{"compound": "Pb3CdTe2Se2", "space_group": "Cm", "system": "1 + 1 superlattice", "method": "GFN1-xTB (tight binding)", "modulus of rigidity (Hill average) [GPa]": 27.73, "Hill Young's modulus E_H [GPa]": 73.73, "highest phonon frequency at q = 0 for the cell used in the calculation [cm^-1]": 164.0, "Poisson's ratio (Hill)": 0.330, "polycrystalline longitudinal elastic wave velocity v_l [km s⁻¹]": 3.556, "v_t (polycrystal) [km s⁻¹]": 1.792}
{"compound": "Co2Ni2Si3Ge", "space_group": "Pm, No. 6", "system": "1/1 SL", "method": "GFN1-xTB (tight binding)", "modulus of rigidity (Hill average) [GPa]": 52.65, "Hill Young's modulus E_H [GPa]": 138.5, "highest phonon frequency at q = 0 for the cell used in the calculation [cm^-1]": 377.3}
{"compound": "Mg2LiAu", "space_group": "R-3m", "system": "2 + 2 superlattice", "method": "SevenNet-l3i5 (machine-learned potential)", "modulus of rigidity (Hill average) [GPa]": 10.75, "Hill Young's modulus E_H [GPa]": 29.75, "Poisson's ratio (Hill)": 0.384, "polycrystalline longitudinal elastic wave velocity v_l [km s⁻¹]": 3.188, "v_t (polycrystal) [km s⁻¹]": 1.384, "Debye temperature (elastic) [K]": 175.4}
{"compound": "CdHgZn2S4", "space_group": "P3m1, No. 156", "system": "1/1 SL", "method": "PET-MAD-S 1.6+D3(BJ) (machine-learned potential)", "modulus of rigidity (Hill average) [GPa]": 20.25, "Hill Young's modulus E_H [GPa]": 55.14, "single-crystal elastic constant C11 [GPa]": 89.96, "single-crystal elastic constant C12 [GPa]": 51.08, "single-crystal elastic constant C13 [GPa]": 48.55, "single-crystal elastic constant C33 [GPa]": 125.0}
{"compound": "PdRuCo8", "space_group": "P2/m", "system": "1 + 1 superlattice", "method": "MACE-MPA-0 (machine-learned potential)", "modulus of rigidity (Hill average) [GPa]": 101.8, "Hill Young's modulus E_H [GPa]": 260.2, "Poisson's ratio (Hill)": 0.278, "polycrystalline longitudinal elastic wave velocity v_l [km s⁻¹]": 5.884, "v_t (polycrystal) [km s⁻¹]": 3.264, "Debye temperature (elastic) [K]": 475.5}
{"compound": "Yb2RbTlS2Se2", "space_group": "R3m, No. 160", "system": "1/1 SL", "method": "MACE-MPA-0 (machine-learned potential)", "modulus of rigidity (Hill average) [GPa]": 7.12, "Hill Young's modulus E_H [GPa]": 19.81, "single-crystal elastic constant C11 [GPa]": 40.34, "single-crystal elastic constant C12 [GPa]": 29.87, "single-crystal elastic constant C13 [GPa]": 22.48, "single-crystal elastic constant C33 [GPa]": 42.17}
{"compound": "PdNiGeSi", "space_group": "Pmm2, No. 25", "method": "SevenNet-0 (machine-learned potential)", "modulus of rigidity (Hill average) [GPa]": 23.65, "Hill Young's modulus E_H [GPa]": 67.93, "highest phonon frequency at q = 0 for the cell used in the calculation [cm^-1]": 378.2, "Poisson's ratio (Hill)": 0.436, "polycrystalline longitudinal elastic wave velocity v_l [km s⁻¹]": 5.109, "v_t (polycrystal) [km s⁻¹]": 1.722}
{"compound": "LuYO3", "space_group": "P3m1, No. 156", "method": "MACE-MPA-0 (machine-learned potential)", "modulus of rigidity (Hill average) [GPa]": 49.02, "Hill Young's modulus E_H [GPa]": 133.1, "single-crystal elastic constant C11 [GPa]": 263.8, "single-crystal elastic constant C12 [GPa]": 148.3, "single-crystal elastic constant C13 [GPa]": 104.1, "single-crystal elastic constant C33 [GPa]": 191.8}
{"compound": "MnFeNi2Ge2", "space_group": "P-6m2, No. 187", "system": "2/2 SL", "method": "PET-OMat-S (machine-learned potential)", "modulus of rigidity (Hill average) [GPa]": 51.00, "Hill Young's modulus E_H [GPa]": 135.5}
{"compound": "Ba2NbTiO6", "space_group": "P4/mmm, No. 123", "method": "SevenNet-0 (machine-learned potential)", "modulus of rigidity (Hill average) [GPa]": 82.07, "Hill Young's modulus E_H [GPa]": 209.7, "single-crystal elastic constant C11 [GPa]": 267.5, "single-crystal elastic constant C12 [GPa]": 100.7, "single-crystal elastic constant C13 [GPa]": 103.4, "single-crystal elastic constant C33 [GPa]": 262.5}
{"compound": "BaSrCa2N2Cl2", "space_group": "R3m, No. 160", "system": "1/1 SL", "method": "DFT-PBE", "modulus of rigidity (Hill average) [GPa]": 27.66, "Hill Young's modulus E_H [GPa]": 69.95, "single-crystal elastic constant C11 [GPa]": 91.75, "single-crystal elastic constant C12 [GPa]": 33.33, "single-crystal elastic constant C13 [GPa]": 25.47, "single-crystal elastic constant C33 [GPa]": 93.75}
{"compound": "CoNiSi2Ge2", "space_group": "P4/mmm, No. 123", "system": "2/2 SL", "method": "PET-OMat-S (machine-learned potential)", "modulus of rigidity (Hill average) [GPa]": 42.41, "Hill Young's modulus E_H [GPa]": 114.9, "single-crystal elastic constant C11 [GPa]": 194.9, "single-crystal elastic constant C12 [GPa]": 96.43, "single-crystal elastic constant C13 [GPa]": 104.7, "single-crystal elastic constant C33 [GPa]": 181.8}
{"compound": "zincblende gallium monoarsenide", "space_group": "F-43m, No. 216", "method": "PET-MAD-S 1.6 (machine-learned potential)", "modulus of rigidity (Hill average) [GPa]": 40.77, "Hill Young's modulus E_H [GPa]": 100.5, "single-crystal elastic constant C11 [GPa]": 100.6, "single-crystal elastic constant C12 [GPa]": 43.87, "single-crystal elastic constant C44 [GPa]": 52.00, "Poisson's ratio (Hill)": 0.233, "experimental value": "shear modulus = 46.6 GPa, Young's modulus = 116 GPa, C11 = 118 GPa (cubic, single crystal, 298 K), C12 = 53.8 GPa (cubic, single crystal), C44 = 59.4 GPa (at room temperature, on a single crystal), Poisson's ratio = 0.24"}
{"compound": "In2AlAs2Sb", "space_group": "Imm2, No. 44", "method": "PET-OMat-S (machine-learned potential)", "modulus of rigidity (Hill average) [GPa]": 25.76, "Hill Young's modulus E_H [GPa]": 65.67, "highest phonon frequency at q = 0 for the cell used in the calculation [cm^-1]": 316.4}
{"compound": "InGa3As2SbP", "space_group": "Pm, No. 6", "system": "1/1 SL", "method": "PET-OMAD-S (machine-learned potential)", "modulus of rigidity (Hill average) [GPa]": 31.11, "Hill Young's modulus E_H [GPa]": 79.37, "highest phonon frequency at q = 0 for the cell used in the calculation [cm^-1]": 306.2}
{"compound": "wurtzite AlAs", "space_group": "P63mc", "method": "DFT-PBEsol", "modulus of rigidity (Hill average) [GPa]": 37.83, "Hill Young's modulus E_H [GPa]": 96.65, "single-crystal elastic constant C11 [GPa]": 128.2, "single-crystal elastic constant C12 [GPa]": 50.59, "single-crystal elastic constant C13 [GPa]": 36.76, "single-crystal elastic constant C33 [GPa]": 146.5, "experimental value": "AlAs (F-43m): shear modulus = 44 GPa, Young's modulus = 116 GPa"}